Calculated properties

- Ca2NiSi(0001) in R3m, nonmagnetic calculation: r²SCAN surface formation energy 0.37 J/m2
- MnFeGe2(102) in P21: r²SCAN surface formation energy 1.06 J/m2
- Be4SbO7 in F-43m: r²SCAN total magnetic moment per atom 0.08 μ_B/atom
- La3Ta2N6(103) in I4/mmm: r²SCAN work function φ 2.86 eV
- Ti3AlO in Cmcm: PBEsol+DMFT at 600 K with a fixed double counting relative DMFT spectral weight of the magnetic ions at the poorer gap edge (taken as 0 for no gap or a gap set by a wide band) 0.00 %
- LiCl in P63mc: r2SCAN+rVV10 bulk modulus K 28 GPa; vs experimental value: LiCl (rocksalt, Fm-3m): bulk modulus 29.8 GPa (298 K, isothermal, from compiled compressibilities)
- K3AlH6 in P21/c: HSE computed E_g 4.04 eV
- nevskite (BiSe): HSE06 with spin-orbit coupling E_g(HSE06) − E_g(HSE06+SOC) 0.00 eV
- Ti5Te8(010) in C2/m: r²SCAN surface formation energy 0.39 J/m2
- K2ZnH4 in Pnma: r²SCAN energy cost of H2 loss 1.00 eV per molecule, mass loss as H2 in the first decomposition step 0.49 %
- AgCdF3 in R3c: r²SCAN heat of formation -1.92 eV/atom
- Ca2NbO4(101) in Pbam: r²SCAN valence band maximum below the vacuum level 2.19 eV
- AlSiO3 in P-31m: PBE0 computed E_g 7.58 eV
- Ti2NbPd(103) in P4/mmm: r²SCAN surface formation energy 2.09 J/m2
- Ba2MnF6(10-11) in P-3m1: r2SCAN+U (remark: perhaps lowered by a distortion) surface formation energy 0.57 J/m2
- nickelskutterudite (NiAs3) in Im-3: r2SCAN+rVV10 computed E_g 0.00 eV
- LiIn3As2S2 in P-4m2: r2SCAN+rVV10 bulk modulus K 49 GPa
- BiTeSe4(10-2) in P2/m: r2SCAN+rVV10 (remark: perhaps lowered by a distortion) surface formation energy 0.25 J/m2
- ZrTaC2(10-14) in R-3m: r²SCAN surface formation energy 1.67 J/m2
- Cs3SbH2 in Pnma: r²SCAN density ρ 3.82 g cm⁻³, energy above the lowest-energy combination of other phases 8 meV atom⁻¹, cohesive energy 1.96 eV/atom
- ZrPdSn in P63/mmc: r2SCANh density ρ 9.12 g cm⁻³, energy above the lowest-energy combination of other phases 184 meV atom⁻¹; vs experimental value: ZrPdSn (AgAsMg type, F-43m): density 8.32 g/cm³ (powder, X-ray density)
- ZnWO4 in P2/c: r²SCAN volume 11.0 A^3/atom; vs experimental value: volume 11.07 Å³/atom (293 K, diffraction)
- Tl4SeI2 in Cmce, start: r²SCAN: derived from DFT (r2SCAN) band gap of the r2SCAN starting point for G0W0 1.04 eV
- LiCuO in I4/mmm: HSE computed E_g 2.29 eV